Calculated properties

Sn7Ag24Pd [Imm2] by DFT (r2SCAN) → B0 92 GPa
BaSi4O9 [P-6c2] by DFT (r2SCAN) → cell volume per atom 12.3 Å³/atom
MnPdAs [P-62m] by DFT (r2SCAN) → modulus of elasticity in shear 18 GPa, elastic modulus (E) 52 GPa
Li3Zn2SbO6 [C2/m], (10-1) surface by DFT (r2SCAN) → γ_surf 0.92 J m-2
BaB2O4 [Pbcn] by r²SCAN, with faces that a learned potential relaxed and DFT didn't → formation energy of a 5 nm nanoparticle from MLIP-relaxed slabs (no DFT relaxation) -2.813 eV atom⁻¹
Rh3Ni3MgP4 [P-6m2], (11-22) surface plane, treated as non-magnetic by DFT-PBEsol → γ_surf 1.46 J m-2
Cd2Mg2TeSe3 [C2], N_i by r²SCAN+rVV10 → binding energy (BE) of one additional N atom -2.86 eV, effective volume of one added nitrogen atom 9.3 Å³, change in total magnetization of the cell upon insertion of one N atom 1 μB
MgKAsO4 [Pc] by DFT (r2SCAN) → cell volume per atom 16.0 Å³/atom
Zn3Co [I4/mmm] by DFT (r2SCAN) → E_form of the lowest-energy stoichiometric antisite pair 0.58 eV
Zn4Cr3Ti(P2O7)4 [P1] by r²SCAN+U → ΔEf -2.33 eV atom⁻¹
K3IrO4 [P2/c] by DFT (r2SCAN) → mass per unit volume 5.00 g/cc, E_compound − E_competing phases 84 meV/atom, cohesive energy Ec 3.94 eV atom⁻¹
SrS2C2N2 [C2/c] by hybrid DFT (HSE06) → cell volume per atom 19.7 Å³/atom; vs experimental value: volume = 19.12 Å³/atom (diffraction)
AlCuPd3 [Cmcm] by DFT (r2SCAN) → total magnetic moment per atom 0.00 μB/atom
Rh6SrGe4 [P-6m2] by DFT (r2SCAN) → total magnetic moment per atom 0.00 μB/atom
LiAl3As2Te2 [P-4m2] by DFT (r2SCAN) → mass per unit volume 3.92 g/cc, E_compound − E_competing phases 25 meV/atom, cohesive energy Ec 3.55 eV atom⁻¹
Fe4YGe2 [Pnnm], (110) surface plane by DFT (r2SCAN) → γ_surf 1.59 J m-2
ScMn2Al5 [I4/mmm], (114) surface by DFT (r2SCAN) → workfunction 4.32 eV
β-Tl2TeO3, (102) surface plane by r²SCAN+rVV10 → γ_surf 0.29 J m-2
Cu2BiO4 [I41/a] by r²SCAN+U → mass per unit volume 8.18 g/cc, E_compound − E_competing phases 20 meV/atom
Ti2PbCaO6 [Amm2] by r²SCAN+U → modulus of elasticity in shear 51 GPa, elastic modulus (E) 129 GPa
Al3IrMg2 [P63/mmc], (20-21) surface plane by DFT (r2SCAN) → γ_surf 1.26 J m-2
W2B [I4/mcm], (103) surface plane by DFT (r2SCAN) → workfunction 4.67 eV
beta-TaBiO4, Li_i by the study of a defect (r²SCAN, against HSE06's band edges) → defect formation energy at mid-gap under the most favorable growth conditions 0.64 eV, ΔEf of the interstitial (EF at mid-gap, μ of the pure element) -1.89 eV
half-Heusler MgNiSb [F-43m] by DFT (r2SCAN) → B0 93 GPa